crystal  symmetry  system  theory  remark  result  experiment
In2AlP2As  P-3m1  -  SG4  without LO-TO splitting  highest optical phonon frequency at Γ 281 cm⁻¹  -
ZnGa₂S₂Te₂  C2  -  HSE  -  computed lowest direct bandgap 1.804 eV; G_VRH 24.23 GPa; Young's modulus (Voigt–Reuss–Hill average) 60.47 GPa; Poisson's ratio (Voigt–Reuss–Hill average) 0.248; longitudinal wave velocity of the polycrystalline aggregate 3.901 km s⁻¹; v_t (polycrystal) 2.259 km s⁻¹  -
HfSeTe  P3m1  -  optB88-vdW  -  mean atomic volume 28.6 A^3/atom  -
Ba₃MgO₄  R-3c  -  HSE  -  computed bandgap 3.41 eV  -
Pb5SSe2Te2  I4mm  -  GGA-PBEsol  without LO-TO splitting  highest optical phonon frequency at Γ 194 cm⁻¹  -
ZrIn₃  I4/mmm  -  LDA  -  near-Fermi-level density of states (DOS, window half-width ≈ 0.2 eV) 0.342 states/eV per atom; avg. Fermi velocity v_F 6.437 10⁵ m/s  -
MgYScAu₂  I-4m2  -  HSE  -  mean atomic volume 22.4 A^3/atom  -
Nb₃Si₂  P4/mbm  -  r²SCAN  -  cell length a 6.729 Å; cell length c 3.508 Å; density 7.003 g/cm3; mean nearest-neighbour distance 2.537 Å; average distance from Nb to its 4 nearest neighbors 2.644 Å  -
Li₂InAlSe₂S₂  C2  -  r²SCAN  -  enthalpy of formation -1.24 eV atom⁻¹  -
Be₂Zn₄S₂TeSe₃  C2  -  GGA-PBEsol  -  static dielectric constant 9.8  -
SbO₂At  Cmcm  -  r2SCAN+D3(BJ)  -  lowest Γ-point phonon frequency excluding acoustic modes (imaginary reported as negative) -32.22 cm⁻¹  -
InGa2Al2As5  Imm2  -  GGA-PBEsol  -  directional harmonic mean hole mass ⟨1/m_h*⟩⁻¹ 0.127 mₑ; G_VRH 37.43 GPa; Young's modulus (Voigt–Reuss–Hill average) 94.73 GPa; Poisson's ratio (Voigt–Reuss–Hill average) 0.265; Vickers hardness (empirical model) 5.652 GPa  -
NaCdSb  P6₃/mmc  -  LC-ωPBE  -  computed bandgap 5.03 eV  -
MnNi₃S₄  P-43m  -  GGA-PBEsol  without LO-TO splitting  highest optical phonon frequency at Γ 437 cm⁻¹  -
AlAs  -  +1.5% biaxial strain in the (001) plane  DD-RSH-CAM  -  computed lowest direct bandgap 2.609 eV  unstrained AlAs (F-43m): smallest direct gap = 3.1 eV
Fr₂Na₃ICl₄  Cm  -  r²SCAN  -  static dielectric constant 6.5  -
B2 RuZr  Pm-3m  -  GGA-PBEsol  -  mean atomic volume 16.9 A^3/atom  volume = 17.21 Å³/atom (diffraction)
Hf3N2  R-3m  on the lattice of Ti3N2  r²SCAN  -  mean nearest-neighbour distance 2.124 Å; average distance from the Hf site to its first coordination shell 2.127 Å  -
TaV₂N₃  P4/mmm  -  PBEsol+DMFT  -  max. long-lived d moment (PM state) 0.251 μB; max. instantaneous d moment 1.707 μB; quasi-particle mass in units of the bare band mass 1.248  -
CaSnF₆  P312  -  GGA-PBEsol  -  lowest Γ-point phonon frequency excluding acoustic modes (imaginary reported as negative) 81.54 cm⁻¹; average high-frequency dielectric constant 2.135; directionally averaged long-wavelength refractive index 1.461; birefringence Δn (n_e − n_o) 0.022  -
Rh₃Cu₆InSn₂  C2/m  -  HSE  -  computed bandgap 0.00 eV  -
ScZrZn₂  P4/mmm  -  SevenNet-0 (machine-learned potential)  -  enthalpy of formation -0.32 eV atom⁻¹  -
TiMo₂Ru  Immm  -  r²SCAN  -  enthalpy of formation -0.24 eV atom⁻¹  -
ordered SnSe₁.₅Te₀.₅  P3m1  -  HSE06+D3(BJ)  -  enthalpy of formation -0.34 eV atom⁻¹  -
MgCdAg2Sc2Te6  P1  -  GGA-PBEsol  -  enthalpy of formation -0.58 eV atom⁻¹  -
Al₄BP₅  R3m  -  GFN1-xTB (tight binding)  -  lowest Γ-point phonon frequency excluding acoustic modes (imaginary reported as negative) 67.11 cm⁻¹  -
MgZrAu₂  P6₃/mmc  -  GGA-PBEsol  -  mean atomic volume 18.9 A^3/atom  -
La₂CoRh₂Ni  C2/m  +0.8% uniaxial strain along [010]  MACE-MPA-0 (machine-learned potential)  -  strain-induced change in total energy 0.383 meV atom⁻¹; σ (uniaxial, tension positive) 0.855 GPa  -
InBiO2  P63/mmc  -1.2% biaxial strain in the (11-20) plane  r²SCAN  -  strain along the (11-20) plane normal 1.389 %  -
half-Heusler LiZnSb  -  -  MVS  -  computed lowest direct bandgap 2.615 eV  -
Sn₂Si₂CGe₃  Amm2  -  r²SCAN  without LO-TO splitting  highest optical phonon frequency at Γ 525 cm⁻¹  -
LiLuC  F-43m  -  TASK  -  m_e* 0.76 mₑ  -